compound & space group & system & method & remark & result & experiment \\
\hline
copper cadmium germanium selenide & I4̄, no. 82 & lattice fixed to that of Cu₂ZnGeSe₄ & DFT (LDA) & - & softest optical mode frequency at q = 0 (negative if unstable) 43.44 1/cm & - \\
NbPdGe & P6̄m2, no. 187 & - & DFT-PBEsol & - & DOS within ~0.2 eV of EF 0.706 states/eV per atom; Drude ħω_p (rms average over x, y and z) 4.267 eV; intraband plasma frequency ωp (E ∥ ab) 4.114 eV; Drude plasma frequency for light polarized along c 4.557 eV; orientationally averaged ρλ figure of merit 11.16 10⁻¹⁶ Ω m²; ρ0λ within the basal plane 12.25 10⁻¹⁶ Ω m² & - \\
TaNbPt3 & Cmcm & - & WC & doubtful & DOS within ~0.2 eV of EF 0.617 states/eV per atom & - \\
K₂GaCoO₄ & Pm, no. 6 & - & LC-ωPBE & - & magnetic moment 0.00 μB/atom & - \\
bismuth-I & - & under biaxial strain of +1.6% in the (112̄0) plane & DFT-r2SCAN & - & cell volume per atom 37.5 A^3/atom & unstrained Bi (R-3m): volume = 35.07 Å³/atom (78 K, diffraction) \\
Mo₄C₃Si & Pmm2, no. 25 & - & DFT-r2SCAN & - & formation enthalpy 0.03 eV atom⁻¹ & - \\
aluminum antimonate & P2/c, no. 13 & - & DFT-PBEsol & - & cell volume per atom 10.1 A^3/atom & - \\
YCuSi & Cmcm, no. 63 & - & BEEF-vdW & - & DOS within ~0.4 eV of EF 0.403 states/eV per atom & - \\
ZnCd₃At₈ & P3̄m1, no. 164 & - & rVV10 & - & bulk modulus K 21 GPa & - \\
CuAl2-type Zr₂Ni & - & uniaxial strain ε = +2.25% along [110] & DFT-PBEsol & - & cell volume per atom 17.7 A^3/atom & unstrained Zr2Ni (I4/mcm): volume = 18.47 Å³/atom (diffraction) \\
Mo₂Ru₃RhSi₂ & I4mm, no. 107 & - & DFT-r2SCAN & - & cell volume per atom 13.4 A^3/atom & - \\
Be₄SO₃ & Amm2, no. 38 & - & r2SCAN+D3(BJ) & - & softest optical mode frequency at q = 0 (negative if unstable) 141.6 1/cm; average electronic part of the relative permittivity 3.662; directionally averaged long-wavelength refractive index 1.913 & - \\
magnesium telluride & R3m, no. 160 & - & DFT-r2SCAN & - & softest optical mode frequency at q = 0 (negative if unstable) 37.72 1/cm; lattice thermal conductivity at room temperature, averaged over x, y and z 14.64 W/(m K); lattice thermal conductivity perpendicular to the c axis at room temperature 14.66 W/(m K); lattice thermal conductivity κL along c at room temperature 14.58 W/(m K); mean phonon thermal conductivity κph at room temperature, excluding phonon-isotope scattering 15.49 W/(m K) & - \\
2H-tungsten disulfide & P6₃/mmc, no. 194 & sheared by +1.12% between the [112̄0] and [0001] axes & MACE-MPA-0+D3(BJ) (machine-learned potential) & without LO-TO splitting & highest phonon wavenumber at q = 0 (without LO–TO splitting) 440 1/cm & WS2 (P63/mmc): highest zone-centre phonon = 438 cm⁻¹ (at 300 K, by infrared reflectance, on a pressed pellet) \\
Cd3GeI8 & R-3m & - & rVV10 & without LO-TO splitting & highest phonon wavenumber at q = 0 (without LO–TO splitting) 143 1/cm & - \\
WIrTiAl & F-43m & - & DFT-PBEsol & without LO-TO splitting & highest phonon wavenumber at q = 0 (without LO–TO splitting) 324 1/cm & - \\
InGaP2 & P-4m2 & 3 + 3 superlattice & PET-OMAD-S (machine-learned potential) & - & lattice thermal conductivity at room temperature, averaged over x, y and z 27.13 W/(m K); lattice thermal conductivity perpendicular to the c axis at room temperature 30.80 W/(m K); lattice thermal conductivity κL along c at room temperature 19.79 W/(m K); mean phonon thermal conductivity κph at room temperature, excluding phonon-isotope scattering 27.79 W/(m K) & - \\
MgMnCu4Si2S8 & Pm & - & AM05+U & doubtful & hole conductivity effective mass (directional harmonic mean) 0.723 m_0 & - \\
MnZnS2 & P-4m2 & on the lattice of MnZnSe2 & r2SCAN+rVV10 & - & magnetic moment 0.00 μB/atom & - \\
ScZn₃ & P6₃/mmc, no. 194 & lattice fixed to that of TiZn₃ & DFT-r2SCAN & - & mean nearest-neighbor separation 2.664 Å; mean distance between the scandium site and the 12 closest atoms 2.753 Å & - \\
CaHgBr₂ & R3̄m, no. 166 & - & DFT (LDA) & - & cell volume per atom 35.5 A^3/atom & - \\
1T-tantalum ditelluride & P3̄m1, no. 164 & - & r2SCAN+D3(BJ) & - & softest optical mode frequency at q = 0 (negative if unstable) 115.8 1/cm & - \\
SnGe₂O₆ & Ima2, no. 46 & lattice fixed to that of SnSi₂O₆ & DFT-HSE06 & - & softest optical mode frequency at q = 0 (negative if unstable) -109.6 1/cm & - \\
Ti₂S & P6₃/mmc, no. 194 & - & DFT-PBEsol & - & DOS within ~0.2 eV of EF 0.706 states/eV per atom & - \\